Simulation summary

We ran LDA on Sc2IrPt(110) surface (P4/mmm) (4.5 Å thick layer) and found that its workfunction is 3.64 eV. We ran r2SCAN on a Li-for-Mg substitution (site 5 of 5) in Mg15Co (P-6m2) (on 1 of 45 sublattice sites) (remark: doubtful: the cells may be in different spin or electronic states, so their differences needn't come from the stated change) and found that its per-atom volume change ΔV/V_0 is 0.363 %. When a neutral Co interstitial in CaRuCoSi2 (I-4m2) (25-atom cell) is calculated with PBEsol, the mean density of states in a window of roughly ±0.4 eV centred on E_F is 0.544 states/eV per atom. Experiment gives ScBiO3 (C2) a volume of 13.73 Å³/atom (diffraction). When ScBiO3 (P21/c) is calculated with PBEsol, the mean atomic volume is 13.7 Å³ per atom.